EAM (force field) predicts that Fe3Co2Ni [P-3m1] (+2.25% biaxial strain in the (0001) plane) has a V/N of 12 Å³/atom.
MACE-MPA-0 (machine-learned potential) gives CoFe [#65] a V/N of 12 Å³/atom. Experimentally, CoFe (Pm-3m) has a volume of 11.66 Å³/atom (diffraction).
rigid-ion Morse (force field) gives GeSiO4 [C2] (at 3 GPa) a V/N of 15 Å³/atom.
PET-MAD-S 1.6 (machine-learned potential) gives BaPtSi₃ [#107] (-1% strain applied along the [001] axis) a V/N of 20 Å³/atom.
AM05 predicts that ordered Ga₀.₅Al₀.₅Sb [#8] (-1% isotropic strain within the (001) plane) has a V/N of 23 Å³/atom.
SevenNet-0+D3(BJ) (machine-learned potential) predicts that ordered Hf₀.₅Zr₀.₅O₂ [#115] has a V/N of 11 Å³/atom.
PET-OMAD-S (machine-learned potential) predicts that ZnS [#152] (remark: doubtful) has a V/N of 16 Å³/atom. Experimentally, ZnS (4-layer polytype, P63mc) has a volume of 19.81 Å³/atom (diffraction).
PBEsol gives Cs2KInI6 [Fm-3m] (-1.2% biaxial strain in the (001) plane) a V/N of 46 Å³/atom.
MS2 predicts that Mg4TeSeS2 [Cm] has a V/N of 26 Å³/atom.
LDA predicts that 3R graphite (C) (C2/m symmetry prior to optimization) has a V/N of 8 Å³/atom. Measurements on it find a volume of 8.74 Å³/atom (diffraction).
SevenNet-0 (machine-learned potential) predicts that NaLiP₂F₁₂ [#166] has a V/N of 14 Å³/atom.
PBE predicts that KNiP₃O₉ [#146] has a V/N of 15 Å³/atom. In experiments on it, the volume is 14.58 Å³/atom (diffraction).
PBE predicts that C54 TiSi2 [Fddd] (+3.6% biaxial strain in the (001) plane) has a V/N of 15 Å³/atom. In the lab, unstrained TiSi2 (Fddd) shows a volume of 14.14 Å³/atom (diffraction).
PET-OMat-S (machine-learned potential) predicts that PtNi₆Al [#123] has a V/N of 12 Å³/atom.
r2SCAN predicts that ordered In₀.₇₅Ga₀.₂₅Te [#97] (+1% isotropic strain within the (001) plane) has a V/N of 33 Å³/atom.
r2SCAN predicts that HfNbCN [P21/m] has a V/N of 12 Å³/atom.